First-principles data

## B31 RhSi
DFT-PBEsol results
cell volume per atom: 13.5 Å³ per atom
expt.: RhSi (P21/c): volume = 13.04 Å³/atom (diffraction)

## Lu7Pd2Te2 (Imm2)
r²SCAN+rVV10 results
maximum plasma frequency: 3.45 eV
maximum-to-median ratio of the three principal plasma frequencies: 3.0

## Mg2P7Si5Zn2 (P2)
DFT (r2SCAN) results
cell volume per atom: 20.2 Å³ per atom

## Ba2NbO4 (I4/mmm)
r²SCAN+rVV10 results
formation energy per atom: -3.09 eV/atom

## NiPdSi2 (Pmc21)
DFT (r2SCAN) results
density: 6.90 g/cm^3
ΔE vs. competing phases: 29 meV per atom
energy of cohesion: 5.00 eV/atom
N(EF): 0.25 per eV per atom

## Ag2Te (Pnma)
DFT (r2SCAN) results
formation energy per atom: -0.07 eV/atom
expt.: Ag2Te (P21/c): formation enthalpy = -36 kJ/mol, or -0.124 eV/atom (298.15 K)

## HgB2Se4 (I-4)
DFT (r2SCAN) results
cell volume per atom: 20.4 Å³ per atom

## Ca2Pd2Si (Fdd2)
DFT (r2SCAN) results
formation energy per atom: -0.83 eV/atom

## CuSeTl (Pnma)
r²SCAN+rVV10 results
density: 8.37 g/cm^3
ΔE vs. competing phases: 16 meV per atom
energy of cohesion: 3.36 eV/atom

## hexagonal KLiO4S
r²SCAN, of the electrons alone, at long wavelengths results
n: 1.479
optical birefringence: 0.001
expt.: refractive index = 1.474 (hexagonal 6, at 546 nm, in the basal plane), size of the birefringence = 0.0006 (II, at 546.1 nm)

## BaLa2O5Zn (I4/mcm)
r²SCAN, at 300 K with vibrations results
phonon-corrected volume V at 300 K from the r2SCAN meta-GGA: 15.58 Å³ per atom
expt.: volume = 15.37 Å³/atom (diffraction)

## Au3In4La (P4/mmm)
DFT (r2SCAN) results
formation energy per atom: -0.55 eV/atom